Calculated properties

TaAs2 (I4/mmm) by PET-MAD-S 1.6 (machine-learned potential) → lowest optical phonon at the zone centre (negative if imaginary) 143.6 cm⁻¹
wurtzite CdO (P63mc), +2% biaxial strain in the (0001) plane, other dimensions held by DFT-PBEsol → lowest optical phonon at the zone centre (negative if imaginary) 60.03 cm⁻¹
ordered Ga0.5Al0.5N (P3m1, #156) by revPBE → lowest optical phonon at the zone centre (negative if imaginary) 181.2 cm⁻¹, mean electronic relative permittivity 5.226, long-wavelength refractive index (mean over directions) 2.286, birefringence (extraordinary less ordinary index) 0.037 [measured: Ga0.5Al0.5N (alloy, P63mc): electronic permittivity 4.4 (film, in the basal plane, infrared ellipsometry)]
tetragonal strontium carbide by DFT-PBEsol → lowest optical phonon at the zone centre (negative if imaginary) 194.7 cm⁻¹